Calculated properties

[DFT-PBEsol] Ca2Mg2As2IBr [Pmm2, orthorhombic], superlattice with a 2 + 2 repeat: calculated band-gap energy = 0.93 eV
[HSE06@PBE] RbAu3PBr [P3m1, trigonal]: calculated band-gap energy = 0.53 eV
[DFT-r2SCAN] Cd3HgSeSTe2 [P3m1, trigonal], superlattice with a 2 + 2 repeat: calculated band-gap energy = 0.15 eV
[HSE06@PBE] anatase-type ZrO2: calculated band-gap energy = 5.89 eV; vs measured: ZrO2 (phase not stated): band gap 5.8 eV (indirect)
[HSE03] gallium sulfide GaS, 2D form: calculated band-gap energy = 3.15 eV
[DFT-r2SCAN] Ti-Fe-Ni-Sn compound Ti2FeNiSn2 [P-4m2, tetragonal], superlattice with a 1 + 1 repeat: calculated band-gap energy = 0.00 eV
[DFT (LDA)] AlGaNP [Pm], 1 + 1 superlattice: calculated band-gap energy = 0.00 eV
[DFT-HSE06] BiSbSTe2, 2D form: calculated band-gap energy = 1.54 eV
[HSE06@PBE] WSeTe, 2D form, bilayer, parallel stacking, Te over Se: calculated band-gap energy = 1.33 eV
[HSEsol] indium gallium aluminum phosphide InGaAl2P4 [Pm, monoclinic], superlattice with a 3 + 3 repeat: calculated band-gap energy = 1.97 eV
[HSE06@PBE] SbSI [Pnma, orthorhombic]: calculated band-gap energy = 2.23 eV; vs measured: band gap 1.88 eV
[LDA (VWN)] tin sulfide SnS2, 2D form, parallel-stacked bilayer, S on top of S: calculated band-gap energy = 1.31 eV
[DFT-HSE06] yttrium scandium oxide YScO3 [P6_3/mmc, hexagonal]: calculated band-gap energy = 4.89 eV; vs measured: YScO3 (amorphous): band gap 6.0 eV (film)
[DFT-PBE] HCdOBr [P63mc]: calculated band-gap energy = 1.69 eV
[GW (G₀W₀@PBE)] TaO2F [P4/mmm]: calculated band-gap energy = 2.91 eV; vs measured: TaO2F (perovskite-type with empty A site, Pm-3m): band gap 4.1 eV (powder, diffuse reflectance)
[DFT-HSE06] rutile GeO2 [P42/mnm]: calculated band-gap energy = 3.47 eV; vs measured: band gap 4.68 eV (rutile, 10 K, optical absorption)